r2SCAN+rVV10 predicts that CaRu2O6 [Imm2] has a volume of 11.8 Å³ per atom.

r2SCAN predicts that RbCu2I3 [Cmcm] has a volume of 34.7 Å³ per atom.

r2SCAN predicts that KLiOs2O6 [C2/m] has a volume of 14.0 Å³ per atom.

r2SCAN gives CaMnSi2O6 [C2] a volume of 12.0 Å³ per atom. Experimentally, CaMnSi2O6 (C2/c) has a volume of 11.65 Å³/atom (diffraction).

PBE gives Ge3Sb4O12 [R3] a volume of 28.5 Å³ per atom.

r2SCAN+rVV10 predicts that Na3MgAsS [P21/m] has a volume of 21.3 Å³ per atom.

PBE predicts that ZrO2 (zirconium oxide) [P-62m] has a volume of 10.2 Å³ per atom. Experiment gives ZrO2 (P21/c) a volume of 11.72 Å³/atom (diffraction).

r2SCAN+U predicts that InCrO3 [R-3] has a volume of 11.2 Å³ per atom.

r2SCAN gives LiNbF6 [P42/m] a volume of 15.8 Å³ per atom.

r2SCAN+rVV10 gives Rb3KNa2P2 [P-4m2] a volume of 28.4 Å³ per atom.

HSE06 predicts that KYZnO3 [P63mc] has a volume of 14.7 Å³ per atom.

r2SCAN+U gives MnF4 (manganese(IV) fluoride) [Cmce] a volume of 11.7 Å³ per atom.

HSE06 gives BaZr(BO3)2 (barium zirconium borate) [R-3c] a volume of 13.2 Å³ per atom. In the lab, BaZr(BO3)2 (R3c) shows a volume of 13.07 Å³/atom (diffraction).

r2SCAN+D3 predicts that Cd3AlSbTe3 [R3m] has a volume of 33.0 Å³ per atom.

r2SCAN gives TmMg8 [C2/m] a volume of 23.6 Å³ per atom.

r2SCAN gives LiClO4 (lithium perchlorate) [F-43m] a volume of 19.5 Å³ per atom. As measured, LiClO4 (Pnma) has a volume of 12.05 Å³/atom (diffraction).

r2SCAN predicts that HfTa2B7 [Pmmm] (no spin) has a volume of 9.3 Å³ per atom.

r2SCAN predicts that YFe4Si4 [P4/nmm] (no spin) has a volume of 12.7 Å³ per atom.

r2SCAN+U predicts that Pb2MnWO6 (lead manganese tungstate) [R-3] has a volume of 13.3 Å³ per atom.

r2SCAN+rVV10 predicts that GaTcI4Cl3 [P21/m] has a volume of 31.9 Å³ per atom.

r2SCANh gives MgAl2SnP4 [I-4] a volume of 22.4 Å³ per atom.

HSE06 gives Li2BaSi [Pmmn] a volume of 24.5 Å³ per atom. In experiments on it, the volume is 25.00 Å³/atom (diffraction).

r2SCAN predicts that AuBi2I [R-3m] has a volume of 32.7 Å³ per atom.

r2SCAN+U predicts that Li2CoGeO4 [Pc] has a volume of 10.9 Å³ per atom.